Calculated properties

tetragonal Ga$_4$Ni$_5$Mn in No. 123, P = 10 GPa by LAK => net magnetic moment μ 0.5 μB per atom
rhombohedral CuGdO$_3$ in No. 167 by r2SCAN+SOC (remark: doubtful) => net magnetic moment μ 1.4 μB per atom
Mn2CoIn in F-43m by GGA-PBEsol (remark: doubtful) => net magnetic moment μ 0.5 μB per atom; vs experimental value: saturation moment per atom 0.475 μB (polycrystal, 5 K, SQUID)
orthorhombic MnNF in No. 31, P = 8 GPa by HSE => net magnetic moment μ 0.0 μB per atom
orthorhombic Al$_3$GaMn in No. 74, ferromagnetic configuration by r²SCAN => net magnetic moment μ 0.3 μB per atom
KRuO3 in P21/c by OFR2 (remark: doubtful) => net magnetic moment μ 0.2 μB per atom
tetragonal Ga$_2$Ti$_2$Fe in No. 127 by LDA => net magnetic moment μ 0.1 μB per atom
rhombohedral RhCu$_2$Br$_6$ in No. 148 by GGA-PBEsol => net magnetic moment μ 0.1 μB per atom
monoclinic Ni$_2$PtCo$_3$ in No. 10 by r2SCAN+rVV10 => net magnetic moment μ 1.3 μB per atom
tetragonal AlCu$_2$Ti in No. 123 by HISS => net magnetic moment μ 0.3 μB per atom
tetragonal Ni$_2$Au$_2$Co in No. 107 by r²SCAN => net magnetic moment μ 0.6 μB per atom
Fe5BPb2 in I4/mcm by r²SCAN => net magnetic moment μ 1.7 μB per atom
Mn2Co4Pd in R3m by GGA-PBEsol => net magnetic moment μ 1.0 μB per atom
tetragonal lanthanum orthoferrite in No. 127 by PBEsol+U => net magnetic moment μ 1.0 μB per atom; vs experimental value: LaFeO3 (orthorhombic perovskite, Pnma): saturation moment per atom 0.0088 μB (single crystal, in a saturating field, weak ferromagnetic moment of canted antiferromagnet, bulk)
orthorhombic FeV in No. 74 by r2SCAN+SOC (remark: doubtful) => net magnetic moment μ 0.6 μB per atom; vs experimental value: FeV (Pm-3m): net moment 0.41 μB/atom (roughly)
CoIr4Zn in P4/mmm by vdW-DF2 => net magnetic moment μ 0.2 μB per atom
Ti4MoCu3 in P4/mmm, -1.6% uniaxial strain along [100] by GGA-PBEsol => net magnetic moment μ 0.2 μB per atom
orthorhombic MnMg$_3$O$_4$ in No. 65 by GGA-PBEsol (remark: not the ground state) => net magnetic moment μ 0.6 μB per atom
trigonal Ni$_2$Co$_4$Fe$_2$Mn in No. 156 by HSE => net magnetic moment μ 2.0 μB per atom
MnS in R-3m by GGA-PBEsol => net magnetic moment μ 0.0 μB per atom
tetragonal Ni$_3$Pt$_4$Co in No. 139 by TASK => net magnetic moment μ 0.8 μB per atom
hexagonal Co$_6$NiGe in No. 187 by PBEsol+SOC => net magnetic moment μ 1.1 μB per atom
monoclinic Cu$_6$Ag$_6$RuCo$_3$ in No. 6, uniaxial strain ∥ [100]: +1%, transverse dimensions constant by HISS => net magnetic moment μ 0.5 μB per atom
tetragonal Al$_4$CoFe$_3$ in No. 123, P = 4 GPa by rMS-RPBEl => net magnetic moment μ 0.2 μB per atom